BaSrZrPbO6 (space group Pmmm) by SCAN (remark: doubtful: it includes the strain energy of another functional's geometry) → formation energy per atom -2.77 eV atom⁻¹
PdNiTe4 (space group P2/m), -1.5% biaxial strain in the (001) plane by PBE+D3(BJ) → distance from palladium to the furthest atom in its first coordination sphere 2.701 Å, (001) out-of-plane strain 1.305 %
HfZr2SiO8 (space group P-4m2, no. 115) by MACE-MPA-0 (machine-learned potential) → formation energy per atom -3.08 eV atom⁻¹
CdSnO2 (space group I4mm), on the lattice of ZnSnO2 by PBE+D3(BJ) → calculated direct gap Eg,dir 1.094 eV
SbTaCl8 (space group Cmmm, no. 65), pressurized to 2 GPa by PBE+D3(BJ) → distance from tantalum to the furthest atom in its first coordination sphere 2.378 Å, relative volume change -9.215 %
Li3Ga2 (space group R-3m, no. 166) by DFT (PBE) → mean atomic volume 15.5 A^3/atom [experimental value: volume = 15.30 Å³/atom (diffraction)]
TiTaTe4 (space group P-3m1, no. 164), -3% axial strain in the [11-20] direction by PBE+D3(BJ) → average strain perpendicular to the loading direction 0.842 %
Ru (space group Fm-3m) by EAM (force field) → polycrystalline shear modulus in the Voigt-Reuss-Hill approximation 208.8 GPa, Hill-averaged Young's modulus 516.2 GPa, ΔE vs. HCP 152.2 meV atom⁻¹, Poisson's ratio (Voigt–Reuss–Hill average) 0.236, polycrystalline longitudinal sound velocity 7.178 km/s, polycrystalline transverse sound velocity 4.220 km/s [experimental value: Ru (P63/mmc): shear modulus = 172.6 GPa, Young's modulus = 413.7 GPa (polycrystal, 293 K), longitudinal speed of sound = 6728 m/s (polycrystal, 293 K); Ru (hcp, P63/mmc): Poisson's ratio = 0.25, transverse speed of sound = 3740 m/s]
Cd2Zn3Se2Te3 (space group Cm) by B3LYP → calculated direct gap Eg,dir 1.863 eV
Al8As7Bi (space group Pmm2, no. 25) by PET-OMat-S (machine-learned potential) (remark: without LO-TO splitting) → highest phonon wavenumber at q = 0 (without LO–TO splitting) 373 cm-1
PbZnO2 (space group P4mm, no. 99) by DFT-LDA → formation energy per atom -1.32 eV atom⁻¹
AuCuSbBi (space group P3m1, no. 156) by PET-OMat-S (machine-learned potential) (remark: without LO-TO splitting) → highest phonon wavenumber at q = 0 (without LO–TO splitting) 178 cm-1
vacancy-ordered double perovskite Cs2TeI6 by MACE-MPA-0 (machine-learned potential) → B0 8 GPa
Y2ScBN4 (space group Cm, no. 8) by HSEsol → calculated band gap 2.63 eV
L12 PtNi3 by DFT (PBEsol) (remark: doubtful) → average band velocity magnitude at EF 2.278 10⁵ m/s
CuCl2 (space group P-3m1) by MACE-MPA-0 (machine-learned potential) (remark: doubtful: it includes the strain energy of another functional's geometry) → total energy with respect to the P4/mmm structure -81.92 meV atom⁻¹
CuAlSSe (space group R3m, no. 160) by DFT (PBE) → polycrystalline shear modulus in the Voigt-Reuss-Hill approximation 22.06 GPa, Hill-averaged Young's modulus 54.70 GPa, elastic tensor component C11 125.6 GPa, elastic tensor component C12 55.75 GPa, elastic tensor component C13 12.33 GPa, elastic tensor component C33 23.09 GPa
CrO3 (space group Ama2, no. 40), +1.5% axial strain in the [001] direction by HSE06 hybrid DFT (remark: doubtful: the step to a band edge, which was taken from another method's bands, may not hold here) → calculated band gap 3.25 eV [experimental value: unstrained CrO3 (Ama2): optical gap = 2.0 eV (crystalline)]
ZnAl2O4 (space group Fd-3m, no. 227), constrained to the ZnGa2O4 lattice by DFT-LDA → calculated band gap 3.29 eV
CaCu5 (space group P6/mmm, no. 191) by WC → density of states within about 0.2 eV of the Fermi energy 0.424 states/eV per atom
Ga5InN6 (space group Cm, no. 8) by vdW-DF-C09 → calculated band gap 1.18 eV
Si3Ge2Sn (space group Imm2, no. 44), -2.4% axial strain in the [100] direction by DFT (PBE) → calculated band gap 0.19 eV
Ag2AuSn (space group P3m1, no. 156) by DFT (PBEsol) → mean atomic volume 18.9 A^3/atom
Ga3PAs2 (space group P3m1, no. 156), -0.75% (0001) biaxial strain by GFN1-xTB (tight binding) → mean atomic volume 23.2 A^3/atom